First-principles data

Crystal & Space group & System & Functional & Remark & Result & lab value \\
\hline
rock-salt ZrN & Fm-3m & - & DFT-r2SCAN & - & density of states within about 0.2 eV of the Fermi level 0.322 states/eV per atom; mean Fermi velocity 10.52 10⁵ m/s & - \\
thallium indium disulfide-II & - & +2.25% shear strain between [0001] and [11-20] & MACE-MPA-0 (machine-learned potential) & - & energy relative to the unstrained cell 0.731 meV/atom; shear stress 0.421 GPa & - \\
tetragonal perovskite PTO & - & +0.8% biaxial strain in the (001) plane & DFT-PBEsol & - & theoretical smallest direct gap 2.003 eV & - \\
tetragonal ordered Al$_{0.5}$In$_{0.5}$As & P4/mmm, tetragonal & - & DFT-PBE & - & density of states within about 0.2 eV of the Fermi level 0.382 states/eV per atom; mean Fermi velocity 8.661 10⁵ m/s & - \\
TaNbAsP & Imm2 & +3% biaxial strain in the (010) plane & DFT-PBEsol & - & energy relative to the unstrained cell 23.73 meV/atom; mean in-plane stress, positive in tension 7.710 GPa; mean Fermi velocity 3.313 10⁵ m/s & - \\
rhombohedral ordered In$_{0.5}$Ga$_{0.5}$AlO$_{3}$ & R3, rhombohedral & -3.6% biaxial strain in the (10-10) plane, other dimensions held & HSE06@PBE & - & theoretical smallest direct gap 5.707 eV & - \\
YPtZn & I4mm & +2.25% shear strain between [001] and [100] & DFT-PBE & - & density of states within about 0.2 eV of the Fermi level 0.446 states/eV per atom; mean Fermi velocity 5.224 10⁵ m/s; energy relative to the unstrained cell 0.565 meV/atom; shear stress 0.447 GPa & - \\
orthorhombic Ba$_{2}$BiTaO$_{6}$ & Pmm2, orthorhombic & on the lattice of Pb2BiTaO6 & LAK & doubtful & hole mass (harmonic mean over directions) 1.134 m_e & - \\
rhombohedral ordered Al$_{1.5}$Ga$_{0.5}$S$_{3}$ & R3, rhombohedral & +2.25% uniaxial strain along [0001], other dimensions held & DFT-PBEsol & - & energy relative to the unstrained cell 4.352 meV/atom; uniaxial stress, positive in tension 3.879 GPa & - \\
rhombohedral ordered Sc$_{0.5}$In$_{0.25}$Al$_{0.25}$N & R$\bar{3}$m, rhombohedral & +2.4% biaxial strain in the (0001) plane & DFT-PBEsol & - & strain normal to the (0001) plane -1.162 % & - \\
hexagonal WMo$_{2}$TiSe$_{8}$ & P$\bar{6}$m2, hexagonal & - & DFT-PBEsol & - & theoretical band gap 0.00 eV & - \\
monoclinic NbMo$_{3}$S$_{7}$Se & Pm, monoclinic & +3% biaxial strain in the (001) plane & r2SCAN+D3(BJ) & - & longest distance from Mo to its first shell of neighbours 2.556 Å; strain normal to the (001) plane -0.939 % & - \\
trigonal Ga$_{2}$Al$_{4}$NSb$_{5}$ & P3m1, trigonal & - & DFT-PBEsol & - & volume 26.1 Å³/atom & - \\
chalcopyrite silver indium diselenide & I$\bar{4}$2d, tetragonal & - & DFT-r2SCAN & - & volume 28.1 Å³/atom & volume = 27.00 Å³/atom (diffraction) \\
1T-PtSe2 & P-3m1 & +0.8% biaxial strain in the (0001) plane & PBE+D3(BJ) & - & density of states within about 0.2 eV of the Fermi level 0.240 states/eV per atom; mean Fermi velocity 4.800 10⁵ m/s; energy relative to the unstrained cell 1.531 meV/atom; mean in-plane stress, positive in tension 1.535 GPa & - \\
monoclinic cadmium gallate & Cc, monoclinic & - & SevenNet-l3i5 (machine-learned potential) & - & bulk modulus 65 GPa & - \\
rhombohedral ordered In$_{0.6}$Ga$_{0.4}$P$_{0.8}$As$_{0.2}$ & R3m, rhombohedral & -1.5% uniaxial strain along [0001] & DFT-PBE & - & hole mass (harmonic mean over directions) 0.167 m_e; energy relative to the unstrained cell 2.035 meV/atom; uniaxial stress, positive in tension -1.706 GPa & - \\
hexagonal SiC$_{11}$ & P$\bar{6}$m2, hexagonal & - & DFT (LDA) & - & theoretical band gap 0.00 eV & - \\
tetragonal yttrium niobate & P$\bar{4}$m2, tetragonal & - & mBJ & - & theoretical smallest direct gap 2.917 eV & YNbO4 (monoclinic fergusonite, C2/c): band gap = 4.55 eV (powder, UV-vis diffuse reflectance) \\
InAl3N4 & P3m1 & at 6 GPa & DFT-PBEsol & - & hole mass (harmonic mean over directions) 0.766 m_e & - \\
tetragonal GST124 & I$\bar{4}$m2, tetragonal & - & r2SCAN+rVV10 & doubtful: it includes the strain energy of another functional's geometry & energy relative to the R-3m structure -20.22 meV/atom & - \\
orthorhombic TiSi$_{2}$O$_{6}$ & C222, orthorhombic & +1% biaxial strain in the (001) plane & DFT-PBE & - & volume 16.1 Å³/atom & - \\
VPtS4 & P-3m1 & - & DFT (LDA) & - & density of states within about 0.2 eV of the Fermi level 0.387 states/eV per atom; spin polarisation near the Fermi level 48.86 %; largest spin moment on one atom 1.005 μB & - \\
ordered Mo$_{0.5}$W$_{0.5}$Te$_{2}$ & - & two-dimensional crystal & WC & - & ionization potential 4.85 eV & - \\